Compound	Symmetry	System	Theory	Remark	Result	expt.
Ga3Ni2Mn	P4/mmm, #123	-	PET-OMat-S (machine-learned potential)	-	C44 82.47 GPa; polycrystalline Poisson's ratio ν (Hill average) 0.339; longitudinal acoustic velocity (polycrystalline average) 4.938 km/s; shear sound speed (polycrystalline) 2.435 km/s; elastic-constant Debye temperature TD 349.3 K	-
CoV2MnMo2	C2/m, #12	-	PET-OMat-S (machine-learned potential)	-	formation energy -0.07 eV atom⁻¹	-
ordered Si0.5Ge0.5	R3, #146	neutral Ge vacancy defect (site 1 of 4), Si-rich limit, 48-atom supercell	DFT-r2SCAN	-	E_f 4.04 eV	-
AgScP2Se6	P-31c, #163	isolated sheet, 2 monolayers	r2SCAN+D3(BJ)	-	calculated minimum direct band gap 1.903 eV	-
Fe5Si	Cmmm, #65	-	PET-OMat-S (machine-learned potential)	-	formation energy -0.18 eV atom⁻¹	-
ordered W0.8Mo0.2S2	R3m, #160	As on the S site (site 5 of 10), sublattice concentration 1/30	optPBE-vdW	doubtful: it includes the strain energy of another functional's geometry	substitutional energy 2.05 eV	-
AlGa2As2Sb	Pm, #6	-	PBE0	-	calculated widest band gap in the vicinity of the Fermi level 1.748 eV; calculated energy gap between occupied and unoccupied states 1.748 eV	-
hexagonal beta-CuCNS	-	Ti on the Cu site, sublattice concentration 1/8	PBEsol+SOC	-	net spin magnetic moment per cell 3.001 Bohr magnetons; highest spin moment of any atom 1.573 Bohr magnetons; maximum on-site orbital magnetic moment (absolute value) 0.032 Bohr magnetons	-
h-W2N3	-	O on the N site (3-fold site), sublattice concentration 1/24	rVV10	-	substitutional energy -3.09 eV	-
MnTaTe2	P21/c, #14	isolated sheet, 1-layer slab	r2SCAN+D3(BJ)	doubtful	formation energy -0.25 eV atom⁻¹	-
layered perovskite Ta2SrK2O7	-	P on the O site (site 1 of 3), sublattice concentration 1/14	DFT-PBEsol	-	calculated widest band gap in the vicinity of the Fermi level 0.533 eV; calculated energy gap between occupied and unoccupied states 0.000 eV	Ta2SrK2O7 (I4/mmm): optical gap 3.8 eV (roughly, at an unstated temperature, by diffuse reflectance, on a powder)
Sn2Se3	Pnma, #62	(010) surface plane, 8.0 Å slab	DFT (LDA)	doubtful: the cells may differ in a second way, such as a distortion that only some of them made, so their differences needn't come from the stated change	EA 4.13 eV	-
W2La2O9	P-1, #2	Ta on the W site (5-fold site), sublattice concentration 1/4	r2SCAN+D3(BJ)	-	net spin magnetic moment per cell 1 Bohr magnetons; highest spin moment of any atom 0.472 Bohr magnetons	-
RuHfSi	Pnma, #62	(100) surface plane, 12.7 Å slab	DFT-HSE06	-	WF 4.73 eV	-
PtHfSi	Pnma, #62	Fe on the Pt site, sublattice concentration 1/8	DFT-r2SCAN	-	unit-cell edge length a 6.533 Å; unit-cell edge length b 3.888 Å; lattice parameter c 7.494 Å; avg. dopant–NN distance (12 neighbors) 2.778 Å; ΔV/V (per-atom volumes) -0.861 %	-
Mn3Cs2Se4	Ibam, #72	-	r2SCAN+rVV10	not the ground state	highest spin moment of any atom 4.506 Bohr magnetons	-